DFT results

When tetragonal YPd₂Be₂ [I4/mmm] is calculated with DFT (r2SCAN), the V/N is 15.1 Å³/atom.
We ran rev-vdW-DF2 on orthorhombic Sr₂AuN [Cmcm] and found that its crystal density is 6.90 g/cc and its DOS(EF) is 0.098 per eV per atom.
We ran DFT (r2SCAN) on trigonal PtAuPbBi [P3m1] and found that its crystal density is 13.87 g/cc, its decomposition energy (negative if stable) is 24 meV per atom, its E_coh is 3.73 eV/atom and its DOS(EF) is 0.47 per eV per atom.
We ran DFT (r2SCAN) on K3Si3B2O10Cl [I-4] and found that its crystal density is 2.68 g/cc, its decomposition energy (negative if stable) is 25 meV per atom and its E_coh is 5.81 eV/atom.
When orthorhombic BiB₃O₆ [Pca2₁] is calculated with hybrid DFT (HSE06), the calculated lowest direct bandgap is 5.46 eV and the calculated band gap including spin-orbit coupling is 4.29 eV. Experimentally, BiB3O6 (C2) has a band gap of 4.55 eV (single crystal).
We ran DFT (r2SCAN) on cubic Nb₃Ir [Pm3̄n] and found that its ρ(300 K) for 8 nm × 8 nm wire from r2SCAN is 43.6 micro-ohm cm.
We ran PBEsol, harmonic on trigonal Li₃YSb₂ [P3̄m1] (element: Sb) and found that its PBEsol rms displacement of Sb along one axis at 298 K is 0.092 Å.
When triclinic BaP₂O₆ [P1] is calculated with a fit to the RPA's screening (on r2SCAN's bands), the range-separation parameter of the model dielectric function is 1.39 Å⁻¹.
When orthorhombic K₂NaInP₂ [Ibam] is calculated with r2SCAN+rVV10, the total magnetic moment per atom is 0.00 μ_B/atom.
We ran DFT (r2SCAN) on cubic PdBiSb [P2₁3] and found that its crystal density is 9.86 g/cc, its decomposition energy (negative if stable) is 25 meV per atom, its E_coh is 3.24 eV/atom and its DOS(EF) is 0.35 per eV per atom.
When hexagonal ThPtSi [P6₃/mmc] is calculated with DFT (r2SCAN), the total magnetic moment per atom is 0.00 μ_B/atom.
When rhombohedral Lu₂B₂N [R3̄m] is calculated with DFT (r2SCAN), the formation energy per atom is -1.24 eV/atom.